DSH gives Sn3PO4F3 (space group R3) a calculated lowest direct bandgap of 5.929 eV. Experimentally, Sn3PO4F3 (R3) has a band gap of 4.31 eV (powder, 295 K, diffuse reflectance).